| Formula | Space group | System | Theory | Remark | Result | expt. |
|---|---|---|---|---|---|---|
| Sr₂Ag | - | (101) slab, roughly 10 angstroms thick | GGA-PBEsol | - | lattice constant a 6.564 Å; lattice constant b 6.564 Å; mean distance to the nearest neighbour 3.131 Å; height between the outermost atoms 8.678 Å | - |
| SrMg₆Ga₂ | P4/mmm | aluminum on the magnesium site (site 1 of 3), 1/24 substitution | r²SCAN+rVV10 | - | substitution energy 0.05 eV | - |
| Sr3Al2SnGe | Imm2 | (100) surface, 10.8 Å film | r²SCAN+D3(BJ)-ATM | - | density of states within about 0.2 eV of the Fermi level 0.653 states/eV per atom | - |
| Sr₂Ag₂TeSBr₂ | Imma | - | HSE06 hybrid DFT | - | density 5.455 g/cm³; mean distance to the nearest neighbour 2.905 Å; lattice constant a 6.730 Å; lattice constant b 6.774 Å; lattice constant c 18.98 Å; mean distance from Te to its 4 nearest neighbours 2.939 Å | - |
| (101) ThCr2Si2-type BaRu₂As₂ surface | - | 7.8 Å thin film | MACE-MPA-0 (machine-learned potential) | - | surface energy 1.10 J/m² | - |
| Ag₃SbS₂Se₂ | C2 | - | HSE06 hybrid DFT | - | calculated gap between filled and empty levels 0.884 eV | - |
| (11-20) Hf₂ZnN surface | R-3m | 9.6 Å thin film | vdW-DF3-opt1 | - | calculated band gap 0.00 eV | - |
| Ti5Pd | Cmmm | - | SG4 | - | density of states within about 0.2 eV of the Fermi level 1.365 states/eV per atom | - |
| ordered Sn₀.₀₆₂₅Si₀.₉₃₇₅ | Cm | neutral silicon vacancy defect (site 11 of 15), supercell size: 48 atoms | TM | doubtful: the moment doesn't fit the electron count, so bands are partly filled on this k-mesh | calculated gap between filled and empty levels 0.000 eV | - |
| (311) NbIr₃ surface | Pm-3m | 7.0 Å thin film | r²SCAN+SOC | - | work function 4.68 eV | - |
| (110) α-PbO2-type titania surface | - | 10.5 Å thin film | HSE06 hybrid DFT | - | ionization potential 8.32 eV | TiO2 (P42/mnm): ionisation energy 8 eV ((110) face) |
| eta-Ti₃Cu₃O | - | silver on the copper site (6-fold site), 1/12 substitution | HSE06 hybrid DFT | - | substitution energy 0.56 eV | - |
| SrCu₂SnSb₂ | P-3m1 | tellurium on the antimony site, 1/8 substitution | r²SCAN+SOC | - | substitution energy -0.34 eV | - |
| Hf2RuSi2 | P4/mbm | neutral Si interstitial, 30-atom cell | GGA-PBEsol | - | density of states within about 0.4 eV of the Fermi level 0.409 states/eV per atom | - |
| Hf₂FeIr | P4/mmm | neutral iron vacancy defect, supercell size: 32 atoms | MS-PBEl | doubtful | density of states within about 0.4 eV of the Fermi level 0.537 states/eV per atom; spin polarisation near the Fermi level 22.61 %; net spin moment of the cell 4.704 μB; largest spin moment on one atom 1.460 μB | - |
| YIr₆Ge₃Si | P-6m2 | neutral germanium vacancy defect, 33-atom cell, μi = μi(pure element) | HSE06 hybrid DFT | doubtful: it includes the strain energy of another functional's geometry | formation energy 3.97 eV | - |